We ran AM05 on NpP in Fm$\bar{3}$m, cubic and found that its density of states within about 0.2 eV of the Fermi level is 3.393 states/eV per atom, its mean Fermi velocity is 0.925 10⁵ m/s, its spin polarisation near the Fermi level is 85.84 % and its largest spin moment on one atom is 3.325 μB. In experiments on NpP (Fm-3m), the ordered moment is 2.2 μB (for Np). When CuGa$_2$Hf in Cmcm, orthorhombic is calculated with r2SCAN+D3(BJ), the density of states within about 0.2 eV of the Fermi level is 0.423 states/eV per atom. We ran r²SCAN on Co$_2$Fe$_5$Ni in R3m, rhombohedral (ε$_{biax}$ = +3.6% in the (0001) plane) and found that its density of states within about 0.2 eV of the Fermi level is 0.678 states/eV per atom, its spin polarisation near the Fermi level is -58.35 %, its largest spin moment on one atom is 3.066 μB, its energy relative to the unstrained cell is 34.91 meV/atom and its mean in-plane stress, positive in tension is 12.95 GPa. When Ni$_7$Ta in Fm$\bar{3}$m, cubic is calculated with GGA-PBEsol, the density of states within about 0.2 eV of the Fermi level is 1.330 states/eV per atom. When FeTi$_2$V$_3$ in R$\bar{3}$m, rhombohedral is calculated with optB88-vdW, the density of states within about 0.2 eV of the Fermi level is 0.938 states/eV per atom. When GdNiPb$_2$ in P4/nmm, tetragonal is calculated with GGA-PBEsol, the density of states within about 0.2 eV of the Fermi level is 0.707 states/eV per atom, the spin polarisation near the Fermi level is -14.45 % and the largest spin moment on one atom is 6.806 μB. When BaIr in R$\bar{3}$m, rhombohedral is calculated with HSE, the density of states within about 0.2 eV of the Fermi level is 0.919 states/eV per atom and the mean Fermi velocity is 4.291 10⁵ m/s. We ran r2SCAN+rVV10 on LaAgO3 in Pm-3m and found that its density of states within about 0.2 eV of the Fermi level is 0.167 states/eV per atom. When CoHf$_3$SSeTi$_3$ in P$\bar{6}$, hexagonal (ε$_{biax}$ = +1.6% in the (0001) plane) is calculated with r²SCAN, the density of states within about 0.2 eV of the Fermi level is 0.556 states/eV per atom, the energy relative to the unstrained cell is 6.407 meV/atom and the mean in-plane stress, positive in tension is 3.536 GPa. When hcp Hf is calculated with optB88-vdW, the density of states within about 0.2 eV of the Fermi level is 0.817 states/eV per atom. When Ba$_2$Cu$_2$F$_2$PSb in P4mm, tetragonal (constrained to the Ba$_2$Cu$_2$AsSbF$_2$ lattice) is calculated with GGA-PBEsol, the density of states within about 0.2 eV of the Fermi level is 0.342 states/eV per atom. We ran r²SCAN on Ag$_2$In$_2$MgSr in P$\bar{3}$m1, trigonal (ε$_{biax}$ = +1% in the (0001) plane) and found that its density of states within about 0.2 eV of the Fermi level is 0.401 states/eV per atom and its mean in-plane stress, positive in tension is 1.358 GPa. When BCo in I4$_1$/amd, tetragonal is calculated with GGA-PBEsol, the density of states within about 0.2 eV of the Fermi level is 0.713 states/eV per atom, the shear modulus (Hill average) is 147.2 GPa, the Young's modulus (Hill average) is 383.0 GPa, the elastic constant C11 is 439.4 GPa, the elastic constant C12 is 261.9 GPa and the elastic constant C13 is 231.1 GPa. We ran DFT-LDA on BiSe$_3$Te in P2$_1$/m, monoclinic and found that its density of states within about 0.2 eV of the Fermi level is 0.389 states/eV per atom. We ran LAK on A15 AuV$_3$ in Pm$\bar{3}$n, cubic (ε$_{biax}$ = +0.75% in the (111) plane) and found that its density of states within about 0.2 eV of the Fermi level is 1.441 states/eV per atom. We ran GGA-PBEsol on Fe$_2$MnNi$_5$Pt$_2$ in P4mm, tetragonal (uniaxially strained by -2.4% along [001]) and found that its density of states within about 0.2 eV of the Fermi level is 1.303 states/eV per atom, its spin polarisation near the Fermi level is -38.76 %, its largest spin moment on one atom is 3.282 μB, its energy relative to the unstrained cell is 2.391 meV/atom and its uniaxial stress, positive in tension is -2.246 GPa. When FeMnSe3 in P21/m is calculated with mBEEF, the density of states within about 0.2 eV of the Fermi level is 0.305 states/eV per atom, the spin polarisation near the Fermi level is 80.97 % and the largest spin moment on one atom is 3.574 μB. When YGe2 in I41/amd (+1% biaxial strain in the (001) plane) is calculated with SCAN+rVV10, the density of states within about 0.2 eV of the Fermi level is 0.327 states/eV per atom. When TaTiNi2 in P4/mmm is calculated with TM, the density of states within about 0.2 eV of the Fermi level is 1.366 states/eV per atom and the mean Fermi velocity is 2.943 10⁵ m/s. We ran GGA-PBEsol on AlCoCu in I4mm, tetragonal and found that its density of states within about 0.2 eV of the Fermi level is 0.497 states/eV per atom, its mean Fermi velocity is 3.764 10⁵ m/s, its shear modulus (Hill average) is 80.51 GPa, its Young's modulus (Hill average) is 209.3 GPa, its elastic constant C11 is 239.8 GPa and its elastic constant C12 is 138.4 GPa. When In$_2$O$_4$SiZn in C2/m, monoclinic (ε$_{biax}$ = +4.5% in the (001) plane) is calculated with WC, the density of states within about 0.2 eV of the Fermi level is 0.052 states/eV per atom. We ran GGA-PBEsol on Cu$_5$NiSn$_2$ in R3m, rhombohedral and found that its density of states within about 0.2 eV of the Fermi level is 0.308 states/eV per atom. We ran r2SCAN-L on AgPt$_6$Sc in P4/mmm, tetragonal (ε$_{biax}$ = +0.8% in the (001) plane) and found that its density of states within about 0.2 eV of the Fermi level is 0.997 states/eV per atom, its energy relative to the unstrained cell is 1.411 meV/atom and its mean in-plane stress, positive in tension is 1.791 GPa. We ran DFT-LDA on RuNiPtGa in F-43m (on the lattice of RuNiPtAl) and found that its density of states within about 0.2 eV of the Fermi level is 1.448 states/eV per atom, its mean Fermi velocity is 1.655 10⁵ m/s and its largest spin moment on one atom is 0.000 μB.